Calculated properties

- tetragonal HfCuAl in P4/nmm: optPBE-vdW calculated band gap 0.00 eV
- tetragonal PbGeO4 in P-42_1m: HISS calculated band gap 2.66 eV
- ZnN6 in P21/c: DD-r²SCANH calculated band gap 6.61 eV
- 4Ha-tantalum diselenide, (0001)-plane biaxial strain: -2%: HSE06+D3(BJ) calculated band gap 0.00 eV [experimental value: unstrained TaSe2 (P63/mmc): band gap = 0 eV (a metal, no gap)]
- orthorhombic Ca2Hf3ZrIr4 in C222: DFT (r2SCAN) calculated band gap 0.00 eV
- tetragonal SrCd3S4 in P4/mmm: hybrid DFT (HSE06) calculated band gap 1.07 eV
- hexagonal ScCu2Sn3 in P6/mmm: hybrid DFT (HSE06) calculated band gap 0.00 eV
- monoclinic NiPdAg2O4 in P2/m, biaxially strained by +2% in the (001) plane, cell otherwise fixed: DFT (r2SCAN) (remark: doubtful: the gap is so narrow that the bands may be crossed or inverted) calculated band gap 0.12 eV
- monoclinic KSbO2 in C2/c: hybrid DFT (HSE06) calculated band gap 2.92 eV
- rhombohedral SrVF6 in R-3m: hybrid DFT (HSE06) (remark: doubtful: the cells may differ in a second way, such as a distortion that only some of them made, so their differences needn't come from the stated change) calculated band gap 3.26 eV
- WC-type molybdenum phosphide: HSE12s calculated band gap 0.00 eV [experimental value: band gap = 0 eV (a metal, no gap)]
- Rb2K3AgO2Te in Pmm2: hybrid DFT (HSE06) calculated band gap 2.57 eV